Computed values

At the HSEsol level, the monoclinic ordered Si0.5Ge0.5 (0 1 0) surface (space group Cm) (7.9 Å film with H-terminated surfaces) shows a computed Eg^dir of 1.805 eV.
According to HSEsol, the trigonal InAl2NP2 (11-20) surface (space group P3m1) (5.6 Å thick film) has a computed Eg^dir of 1.481 eV.
At the PBE0@PBE level, an atomically thin sheet of monoclinic BiSbSTe2 (space group C2/m) (2-layer) shows a computed Eg^dir of 1.301 eV.
At the PBE+D3(BJ) level, MgO (space group Fm-3m) shows a computed Eg^dir of 4.431 eV. When MgO (Fm-3m) is measured, the band gap is 8.0 eV (probably optical gap).
At the DFT-HSE06 level, the hexagonal Na6SbBi (11-20) surface (space group P-6m2) (13.4 Å thick film) shows a computed Eg^dir of 0.466 eV.
At the DFT-HSE06 level, the (110) surface of rock-salt CaSe (space group Fm-3m) (6.3 Å film) shows a computed Eg^dir of 1.978 eV. Experiment gives bulk CaSe (Fm-3m) a smallest direct gap of 4.9 eV.
According to HSE06@PBE, orthorhombic ordered GeSe0.5Te0.5 (space group Pmc21) has a computed Eg^dir of 1.151 eV.
At the HSE06+D3(BJ) level, the trigonal Al2GaP2As (11-20) surface (space group P3m1) (5.9 Å thick film) shows a computed Eg^dir of 1.150 eV.
At the r2SCAN+D3(BJ) level, an atomically thin sheet of rhombohedral InGaSeTe (space group R3m) (2-layer) shows a computed Eg^dir of 0.599 eV.
At the PBE0@PBE level, β-cristobalite silica (space group I-42d) shows a computed Eg^dir of 8.306 eV. As measured, SiO2 (P42/mnm) has an optical gap of 8.75 eV (single crystal, 290 K, optical absorption threshold).
According to DFT-PBEsol, rutile zinc fluoride (space group P42/mnm) has a computed Eg^dir of 3.383 eV. In experiments on it, the band gap is 7.0 eV.
At the rVV10 level, an atomically thin sheet of 3R-gallium selenide (2-layer) shows a computed Eg^dir of 1.147 eV. In experiments on GaSe (R3m), the band gap is 2.3 eV (film, doped, 3 layers, 77 K, Scanning tunnelling spectroscopy).
At the PBE0@PBE level, a (10-11)-oriented surface of trigonal barium cadmium phosphide (BaCd2P2) (space group P-3m1) (6.9 Å thick film) shows a computed Eg^dir of 2.329 eV. When bulk BaCd2P2 (P-3m1) is measured, the band gap is 1.46 eV (powder, photoluminescence).
At the DFT-HSE06 level, the ilmenite-type sodium bismuthate (11-20) surface (8.4 Å thick film) shows a computed Eg^dir of 2.418 eV.
According to DFT-HSE06, an atomically thin sheet of rhombohedral CdCl2 (cadmium chloride) (space group R-3m) (2-layer) has a computed Eg^dir of 4.941 eV. Experimentally, bulk CdCl2 (R-3m) has a band gap of 6.4 eV (single crystal, near-normal-incidence reflectance).
At the HSE06@PBE level, an atomically thin sheet of monoclinic In6Se3Te2S (space group Cm) (1L) shows a computed Eg^dir of 2.318 eV.
At the HSE06@PBE level, Ga2AlSbAs2 (space group Imm2) shows a computed Eg^dir of 0.809 eV.
At the DFT-PBEsol level, a (1 1 0)-oriented surface of cubic C (carbon) (space group Fd-3m) (12.6 Å film with H-terminated surfaces) shows a computed Eg^dir of 2.097 eV. As measured, bulk C (diamond, Fd-3m) has a smallest direct gap of 7.02 eV (single crystal, 295 K, type IIb, optical).
At the revTPSS level, trigonal zirconium tin selenide (ZrSn3Se8) (space group P-3m1) shows a computed Eg^dir of 0.290 eV.
At the HSE06@PBE level, orthorhombic indium gallium aluminum arsenide (InGaAlAs3) (space group Imm2) shows a computed Eg^dir of 1.207 eV.
According to HSE06@PBE, monoclinic SnGeBi4Te8 (space group C2/m) has a computed Eg^dir of 0.691 eV.
According to DFT-PBE, the (010) surface of Ge5STe4 (space group Cm) (8.2 Å film) (remark: doubtful) has a computed Eg^dir of 0.746 eV.
At the DFT-PBEsol level, a (0 0 1)-oriented surface of orthorhombic copper gallium aluminum oxide (Cu2GaAlO4) (space group Pnnm) (4.4 Å thick film) shows a computed Eg^dir of 0.945 eV.
At the HSE06@PBE level, a thin (10-10)-oriented layer of ZnO (zinc oxide) (ca. 14 Å thick, outermost zinc exchanged for cadmium) shows a computed Eg^dir of 2.019 eV.
At the HSE06@PBE level, alpha-cristobalite germanium dioxide shows a computed Eg^dir of 5.303 eV. When GeO2 (rutile, P42/mnm) is measured, the band gap is 4.68 eV (10 K, optical absorption).
At the HSE06@PBE level, an atomically thin sheet of monoclinic ordered Hf0.5Zr0.5S2 (space group C2/m) (2-layer) shows a computed Eg^dir of 2.155 eV.
According to DFT-HSE06, a (1 0 0)-oriented surface of tetragonal YTaO4 (yttrium tantalate) (space group I-4m2) (8.0 Å thick film) has a computed Eg^dir of 5.446 eV. As measured, bulk YTaO4 (C2/c) has an optical gap of 5.0 eV (single crystal, absorption edge from Tauc plots of polarized transmittance).
According to DFT-HSE06, an atomically thin sheet of rhombohedral lead bismuth selenide (PbBi2Se4) (space group R-3m) (2-layer) has a computed Eg^dir of 0.936 eV. In the lab, bulk PbBi2Se4 (R-3m) shows a band gap of 0.32 eV.
According to DFT-PBEsol, a (11-20)-oriented surface of trigonal LaLuO3 (lanthanum lutetium oxide) (space group P3m1) (5.6 Å thick film) has a computed Eg^dir of 2.697 eV. In the lab, bulk LaLuO3 (perovskite, Pnma) shows an optical gap of 5.6 eV.
At the DFT-HSE06 level, the tetragonal ordered MgS0.8Te0.2 (1 0 0) surface (space group I-4m2) (8.3 Å thick film) shows a computed Eg^dir of 2.751 eV.
At the DFT (LDA) level, the (10-10) surface of Ca2NH (space group P-3m1) (12.0 Å film) shows a computed Eg^dir of 0.840 eV.
According to DFT-PBEsol, the zinc-blende gallium arsenide (1 1 0) surface (18.1 Å thick film) has a computed Eg^dir of 0.809 eV. Experimentally, bulk GaAs (sphalerite, F-43m) has a band gap of 1.43 eV (at Γ).